DFT results

formula, symmetry, system, observed, functional, remark, result
RbKNa2Bi2Si2O7(CO3)2, P1, -, -, r2SCAN+rVV10, -, "density-of-states mass of the electrons 1.14 mₑ; density-of-states mass of the holes 13.69 mₑ; electrons' least distance to the next band, among the states near their edge 0.25 eV; electron mass in the lightest direction 0.64 mₑ; electron mass in the heaviest direction 1.98 mₑ; distance from the electrons' edge to the other spin's 0.00 eV"
strontium iridium oxide SrIr3O6, C2/m, -, -, HSE, -, density 8.95 g/cm³; energy above competing phases 59 meV/atom
rubidium copper zinc telluride RbCuZnTe2, I-4m2, H_i, -, "r2SCAN, against HSE06's band edges", -, "defect's donor level, below the conduction-band bottom 0.91 eV; defect's acceptor level, above the valence-band top 0.92 eV; defect's deepest level, from the nearer band edge 0.91 eV"
KBaCeTaO6, F-43m, -, -, r²SCAN, -, net magnetic moment 0.00 μB per atom
CsPr5Ru9Ir3Si10Sb2, Pmm2, -, -, r²SCAN, -, volume 19.2 Å³ per atom
KRhGeSeS3, R-3, -, -, r²SCAN, -, density 3.50 g/cm³; energy above competing phases 29 meV/atom; cohesive energy 3.83 eV/atom
La4W6O23Te, P1, -, -, HSE, -, calculated band gap 2.87 eV
Mn2Co2GeSi(001) surface, P4mm, -, -, RPBE, -, adsorption energy of O by RPBE -0.42 eV; adsorption energy of C by RPBE 2.60 eV; adsorption energy of C less that of O by RPBE 3.02 eV
hafnium molybdenum carbide HfMoC2, P63/mmc, (10-13) surface, -, r²SCAN, -, work function 3.57 eV
Li2CdSiTe4, Pmn21, -, -, "derived from HSE06+D3, and from the study of doping limits (r2SCAN, against HSE06's band edges)", -, span between the two doping limits 0.74 eV
PtZn3 intermetallic, Pm-3n, -, -, r²SCAN, -, bulk modulus 144 GPa
Zr2Fe3Ni intermetallic, P1, -, -, r²SCAN, the magnetic order is undecided, net magnetic moment 0.92 μB per atom
Gd2VO2Se2, R-3m, -, -, r²SCAN, -, density 7.21 g/cm³; energy above competing phases 7 meV/atom
Cu6Cd5PtAl6S18, Cm, -, -, r2SCANh, -, formation energy -0.87 eV per atom
Ir2SnSb4Te(001) surface, Pnnm, -, -, r²SCAN, may be polar, surface energy 1.00 J/m²
titanium gold carbide Ti2AuC, P-3m1, -, -, r²SCAN, -, shear modulus 74 GPa; Young's modulus 191 GPa
SnTe, Pnma, -, "SnTe (NaCl type, Fm-3m): band gap = 0.18 eV (at L); SnTe (rock salt, Fm-3m): band gap = 0.18 eV", HSE, -, calculated least direct gap 0.93 eV; calculated band gap with spin-orbit coupling 0.37 eV
Lu3Al5O12 garnet(100) surface, -, -, -, r²SCAN, may be polar, surface energy 2.60 J/m²
Ac2AsP, P63/mmc, -, -, HSE, -, calculated least direct gap 0.82 eV
cesium zinc iodide CsZn3I7, P3m1, -, -, r2SCAN+rVV10, -, volume 38.6 Å³ per atom
NbSCl, P63mc, -, -, HSE06+D3, -, calculated band gap 1.28 eV
Ga9Ge2SiBiAs5(100) surface, C2, -, -, r²SCAN, "on the GaAs side of (100), O next to Ga, H to As", barrier to splitting gaseous H2O in r2SCAN 0.04 eV; barrier to splitting adsorbed H2O in r2SCAN 0.83 eV; transition-state energy for splitting H2O in r2SCAN 0.04 eV; energy of H2O's fragments side by side in r2SCAN -0.46 eV
Zr3TeO8, P-1, neutral V_O, -, r2SCAN with the RPA's correction, -, energy of a vacancy of O with the RPA's correction 3.76 eV
K2Hf3Pd9As3P4, P-6, -, -, r2SCAN+rVV10, -, formation energy -0.76 eV per atom
ThNi3 intermetallic, R-3m, "(01-15) surface, spin polarisation off", -, r2SCAN+rVV10, -, work function 3.32 eV
Cd6(SH)S5Cl, Pmc21, -, -, HSE06+D3, -, calculated band gap 2.36 eV
Mo2GeB2, Pmmn, -, -, r²SCAN, -, volume 12.4 Å³ per atom
BaTiSe3, Pnma, -, -, r2SCAN+rVV10, -, volume 25.5 Å³ per atom
Tb6ThSe8, Cmcm, -, -, r²SCAN, -, formation energy -2.04 eV per atom
cesium yttrium telluride CsYTe2, R-3m, -, -, r2SCAN+rVV10, -, density 5.09 g/cm³; energy above competing phases -88 meV/atom; cohesive energy 4.20 eV/atom
SrAgScTeO6, Pc, -, -, r²SCAN, -, shear modulus 76 GPa; Young's modulus 196 GPa
NdTiSbO6, P-1, -, -, r²SCAN, -, volume 13.2 Å³ per atom